First-principles data

[BLYP] monoclinic magnesium thiogallate in C2/c, No. 15 (remark: of the electrons alone, at long wavelengths): refractive index = 2.36, birefringence = 0.126
[an optimally tuned hybrid] TbScO3 in Pnma, on the r2SCAN structure (remark: 4f levels left out): calculated least direct gap = 7.09 eV; vs measured: TbScO3 (Pnma): band gap 5.61 eV (film, ellipsometry)